| Compound | Space group | Case | Functional | Result | experiment |
|---|---|---|---|---|---|
| Cs2MnS2 | Ibam, No. 72 | -0.75% uniaxial deformation along [001] | GGA-PBEsol | unit cell dimension a 7.249 Å; unit-cell edge length b 13.74 Å; c lattice constant 6.342 Å; ρ_calc 4.047 g/cm3; ⟨dNN⟩ 2.830 Å; minimum first-shell distance around Cs 3.462 Å | Cs2MnS2 (Ibam): a = 7.589, b = 13.781, c = 6.414 Å (diffraction, on the paper's own axes) |
| Ti2NbMoSi8 | Pmm2, No. 25 | - | PET-OMat-S (machine-learned potential) | formation enthalpy -0.4 eV atom⁻¹ | - |
| O3-type sodium chromium disulfide | - | - | r2SCAN+rVV10 | net magnetization 0.7 μ_B/atom | - |
| Li2TeO3 | C2/c | -3.6% biaxial strain in the (001) plane | PBE+D3(BJ) | largest Li–ligand distance in the first coordination shell 1.975 Å; strain component in the direction normal to (001) 2.934 % | - |